* Cd5ZnSSe5 (Pm), +2.4% uniaxial strain along [010]: Stillinger-Weber (force field) mean atomic volume 26.6 Å³/atom
* Ge2BiSbTe5 (R3m): rev-vdW-DF2 mean atomic volume 31.2 Å³/atom
* TiV4Si3 (I4/mcm), +3% biaxial strain in the (001) plane: GGA-PBE mean atomic volume 14.0 Å³/atom
* Ga (elemental gallium) (R-3m): r²SCAN mean atomic volume 21.7 Å³/atom [experiment: Ga (Cmcm): volume = 18.63 Å³/atom (220 K, diffraction)]
* gamma-gallium monoselenide (R3m): LDA mean atomic volume 23.7 Å³/atom [experiment: GaSe (P63/mmc): volume = 24.13 Å³/atom (diffraction)]
* MgHfInC (P-6m2): GGA-PBEsol mean atomic volume 17.6 Å³/atom
* ordered Hg0.125Cd0.875S0.75Te0.25 (P3m1): Stillinger-Weber (force field) mean atomic volume 26.9 Å³/atom
* antifluorite Be2Si, +1% biaxial strain in the (001) plane: RPBE+D3 mean atomic volume 12.1 Å³/atom
* Ge3BiGaTe6 (R3m), -1.2% biaxial strain in the (0001) plane: rev-vdW-DF2 mean atomic volume 28.6 Å³/atom
* AlB2-type yttrium diboride (P6/mmm), -3% uniaxial strain along [11-20]: LDA mean atomic volume 11.3 Å³/atom [experiment: unstrained YB2 (P6/mmm): volume = 11.98 Å³/atom (diffraction)]
* brookite titanium(IV) oxide (Pbca), +3% uniaxial strain along [010]: GFN1-xTB (tight binding) mean atomic volume 9.7 Å³/atom [experiment: unstrained TiO2 (Pbca): volume = 10.72 Å³/atom (diffraction)]
* CaMg2Bi2 (P-3m1), +1% biaxial strain in the (0001) plane: r²SCAN mean atomic volume 30.6 Å³/atom [experiment: unstrained CaMg2Bi2 (P-3m1): volume = 29.57 Å³/atom (173 K, diffraction)]
* TiNiGe2Si2 (C2): PET-OMat-S (machine-learned potential) mean atomic volume 14.6 Å³/atom
* rutile vanadium(IV) oxide, +1.6% biaxial strain in the (100) plane: GGA-PBE mean atomic volume 10.1 Å³/atom [experiment: unstrained VO2 (P42/mnm): volume = 9.77 Å³/atom (diffraction)]
* Pb3SnSe4 (Cmmm): r²SCAN mean atomic volume 28.9 Å³/atom
* Ba2PCl (R-3m), -1.6% uniaxial strain along [11-20]: revPBE+D3(BJ) mean atomic volume 34.7 Å³/atom [experiment: unstrained Ba2PCl (R-3m): volume = 35.15 Å³/atom (diffraction)]